crystal & symmetry & case & functional & remark & result & expt. \\
\hline
L10 FePt & P4/mmm & -1.6% biaxial strain in the (001) plane & DFT-PBE & - & density of states N(E) averaged over approximately E$_F$ ± 0.2 eV 0.626 states/eV per atom; average Fermi velocity 5.222 10⁵ m/s; spin polarisation near the Fermi level -38.26 %; largest on-site spin moment 2.886 μ_B; energy relative to the unstrained structure 7.390 meV/atom; average in-plane stress (tensile positive) -5.728 GPa & FePt (P4/mmm): ordered moment = 2.8 μB (for Fe, by neutron diffraction, on a bulk sample) \\
MnFe$_5$Se$_6$ & P$\bar{3}$m1, trigonal & under biaxial strain of -1.2% in the (0001) plane & DFT (LDA) & - & total magnetic moment per atom 0.19 μB/atom & - \\
CoCu & I4$_1$/amd, tetragonal & - & MACE-MPA-0 (machine-learned potential) & without LO-TO splitting & highest-frequency Γ mode without LO–TO splitting 230 cm-1 & - \\
ScAlN2 & P3m1 & - & DFT-HSE06 & - & computed E$_g$^dir 4.616 eV & - \\
Ba$_3$ZrTi$_2$O$_9$ & Pmm2, orthorhombic & sheared by +3.38% between the [010] and [100] axes & HSEsol & doubtful: the cell may not be fully relaxed & computed E$_{gap}$ 3.51 eV & - \\
TiNbRu2 & Fm-3m & - & DFT-PBEsol & - & bulk modulus 246 GPa & - \\
Rh$_2$Co$_4$Ni & Imm2, orthorhombic & under biaxial strain of -1.6% in the (100) plane & DFT-PBE & - & d$_{max}$ from Ni to its first coordination shell 2.729 Å; strain perpendicular to the (100) plane 1.213 % & - \\
GaAl$_2$N$_3$ & P3m1, trigonal & under biaxial strain of -2% in the (0001) plane & DFT (LDA) & - & computed E$_g$^dir 2.828 eV & GaAl2N3 (alloy, P63mc): band gap = 4.87 eV (film, optical transmittance and reflectance) \\
SnSi$_3$O$_8$ & C2/m, monoclinic & - & DFT-PBEsol & - & smallest first-neighbour distance of tin 2.006 Å; d$_{max}$ from Sn to its first coordination shell 2.040 Å & - \\
Mg$_6$PdSb & Amm2, orthorhombic & - & DFT-PBEsol & - & enthalpy of formation -0.20 eV per atom & - \\
SrPbF$_4$ & P4/nmm, tetragonal & - & vdW-DF-C09 & - & cell volume per atom 15.7 A^3/atom & - \\
NbP & I4$_1$md, tetragonal & +1.5% biaxial (100) strain at constant perpendicular cell length & DFT-PBEsol & - & average nearest-neighbor distance 2.543 Å; smallest first-neighbour distance of niobium 2.540 Å; d$_{max}$ from Nb to its first coordination shell 2.548 Å & - \\
La$_2$RuAlO$_6$ & P4/mmm, tetragonal & - & DFT-PBE & - & cell volume per atom 11.9 A^3/atom & - \\
rock-salt NaBr & - & under biaxial strain of -1.2% in the (001) plane & CHGNet 0.3.0 (machine-learned potential) & - & energy relative to the unstrained structure 0.905 meV/atom; average in-plane stress (tensile positive) -0.434 GPa & - \\
rock-salt ZrN & Fm$\bar{3}$m, cubic & +1.5% strain along [001], no Poisson relaxation & MACE-MPA-0 (machine-learned potential) & without LO-TO splitting & highest-frequency Γ mode without LO–TO splitting 407 cm-1 & - \\
TiVO4 & Pnc2 & -3% uniaxial strain along [001] & DFT (LDA) & - & density of states N(E) averaged over approximately E$_F$ ± 0.4 eV 0.427 states/eV per atom; spin polarisation near the Fermi level 87.61 %; largest on-site spin moment 0.910 μ_B & - \\
Mg$_2$C & Fm$\bar{3}$m, cubic & - & DFT-PBEsol & - & cell volume per atom 13.3 A^3/atom & - \\
MgTe & P6$_3$/mmc, hexagonal & pressure: 4 GPa & DFT-r2SCAN & - & computed E$_{gap}$ 1.24 eV & MgTe (phase not stated) at ambient pressure: band gap = 3.49 eV \\
Li4H3O3Br & P21/m & - & DFT-PBE & - & cell volume per atom 12.4 A^3/atom & volume = 12.19 Å³/atom (diffraction) \\
SnSiSe4 & P2 & - & MACE-MPA-0 (machine-learned potential) & - & cell volume per atom 29.8 A^3/atom & - \\
ZrTiGe$_2$Si$_2$ & P2, monoclinic & - & MACE-MPA-0 (machine-learned potential) & - & cell volume per atom 16.1 A^3/atom & - \\
ZrSe$_2$ & Fm$\bar{3}$m, cubic & - & LDA (VWN) & doubtful & density of states N(E) averaged over approximately E$_F$ ± 0.2 eV 0.540 states/eV per atom & - \\
Mg$_4$Ag$_3$Au & Im$\bar{3}$m, cubic & - & rSCAN & - & cell volume per atom 17.8 A^3/atom & - \\
B$_2$NAs & P$\bar{4}$m2, tetragonal & under biaxial strain of +1% in the (110) plane & DFT-HSE06 & - & computed E$_{gap}$ 0.89 eV & - \\